At the hybrid DFT (HSE06) level, TlP (I4/m, No. 87) (at a pressure of 1 GPa) shows a theoretical energy band gap of 0.0 eV.

As measured, Ga2S3 (Cc) has a volume of 21.34 Å³/atom (294 K, diffraction). At the SCAN+rVV10 level, Ga2S3 (I4_1md, No. 109) shows an atomic volume of 24 A^3/atom.

At the PET-OMat-S (machine-learned potential) level, NbCo5 (F-43m, No. 216) (at a pressure of 6 GPa) shows a lowest optical phonon frequency at Γ (imaginary shown as negative) of 42.06 cm-1.

According to DFT (r2SCAN), Fe3Ti2Si (P-3m1, No. 164) has a volumetric mass density of 6.867 g/cm3, an average nearest-neighbor distance ⟨dNN⟩ of 2.446 angstrom, an a of 4.038 angstrom, a c-axis lattice parameter of 4.990 angstrom, an average nearest-neighbor distance around Si (CN = 8) of 2.481 angstrom and an average nearest-neighbor distance around Ti (CN = 8) of 2.480 angstrom.

At the DFT (PBEsol) level, KLi2AsS4 (I-42m, No. 121) shows an atomic volume of 22 A^3/atom.

According to MS-PBEl, VPdNi2Ge2 (P4mm, No. 99) (at a pressure of 10 GPa) has a DOS within ~0.2 eV of EF of 0.741 states/eV per atom.

According to PBEsol+DMFT, BaCo2Cu (Cm) has a maximum dynamically screened moment of a d shell in the paramagnetic state of 0.860 μB, a max. instantaneous d moment of 1.589 μB and a quasiparticle mass renormalization of 2.652.

According to r2SCAN+D3(BJ)-ATM, RbKAu2SeS (Amm2, No. 38) has a mean clamped-ion dielectric constant of 4.349 and a polarization-averaged long-wavelength refractive index of 2.085.